Calculated properties

| crystal | space group | case | theory | remark | result | measured |
|---|---|---|---|---|---|---|
| half-Heusler ScAuSn | F-43m, no. 216 | - | GGA-PBEsol | - | lattice parameter a 6.420 Å; D_calc 9.053 g/cm³; average nearest-neighbor distance ⟨dNN⟩ 2.780 Å; shortest nearest-neighbor distance 2.780 Å | a = 6.422 Å (MgAgAs type, X-ray powder diffraction) |
| ScInN₂ | P4/mmm, no. 123 | (110) facet, 6.8 Å thick film | PET-MAD-S 1.6 (machine-learned potential) | - | surface energy 1.14 J m-2 | - |
| Al₂CTe | R3m, no. 160 | (11-20) facet, 7.3 Å thick film | GGA-PBE | - | electron affinity 3.86 eV | - |
| ScInCd₂Al₂O₈ | Pm, no. 6 | - | PW91 | doubtful: it includes the strain energy of another functional's geometry | E_form -2.30 eV per atom | - |
| L11 CoPt | - | (10-10) facet, 3.8 Å thick film | GGA-PBEsol | - | surface energy 2.28 J m-2 | - |
| CoCuSn₂ | P-3m1, no. 164 | (10-10) facet, 3.4 Å thick film | GGA-PBEsol | - | average nearest-neighbor distance ⟨dNN⟩ 2.496 Å; distance between the top and bottom atomic planes of the slab 1.862 Å; shortest nearest-neighbor distance 2.488 Å | - |
| CaPt₅ | P6/mmm, no. 191 | - | revPBE | - | calculated bandgap 0.00 eV | - |
| SnHfO₃ | R-3, no. 148 | - | GGA-PBE | - | calculated smallest direct gap 3.325 eV | - |
| Cs2PtF6 | Fm-3m | - | GGA-PBEsol | - | ⟨ε∞⟩ 2.326; orientationally averaged refractive index in the long-wavelength limit 1.525; birefringence Δn (ne − no) 0.000 | Cs2PtF6 (P-3m1): refractive index = 1.542 (single crystal, least principal value) |
| cubic perovskite BaSnO₃ | - | - | PBE+D3(BJ) | doubtful: the smearing may have much effect on the result | polycrystalline Young's modulus (Hill) 220.1 GPa; single-crystal elastic constant C11 236.7 GPa; single-crystal elastic constant C12 62.17 GPa; Voigt-Reuss-Hill Poisson ratio ν_VRH 0.195; speed of sound (longitudinal, polycrystalline) 5.958 km/s | Young's modulus = 244 GPa (powder, ultrasonic pulse-echo), Poisson's ratio = 0.22 (cubic, ceramic), longitudinal speed of sound = 6150 m/s (cubic, single crystal, 298 K, flux-grown) |
| ZrTi₄N₅ | I4/m, no. 87 | (001) facet, 6.5 Å thick film | PET-OMAD-S (machine-learned potential) | - | surface energy 1.30 J m-2 | - |
| Ge₂SbAuTe₅ | P3m1, no. 156 | (11-20) facet, 8.5 Å thick film | GGA-PBEsol | - | work function 4.59 eV | - |
| alpha-CsCl | Pm-3m | (110) surface, 17.2 Å film | HSE06@PBE | - | calculated smallest direct gap 5.688 eV | bulk CsCl (Pm-3m): band gap = 8.3 eV |
| Mo₂S₃Se | Cm, no. 8 | freestanding sheet, 1L | PET-MAD-S 1.6 (machine-learned potential) | doubtful: it includes the strain energy of another functional's geometry | E_form -0.92 eV per atom | - |
| Sr₃CrN₃ | P6₃/m, no. 176 | Fe incorporated on the Cr sublattice (Fe_Cr), 1-in-4 replacement | GGA-PBEsol | - | energy of substitution 1.15 eV | - |
| Ru2CoCuAl2 | Cmmm | (100) surface, 6.2 Å film | GGA-PBE | - | total magnetic moment per atom 0.34 μB per atom | - |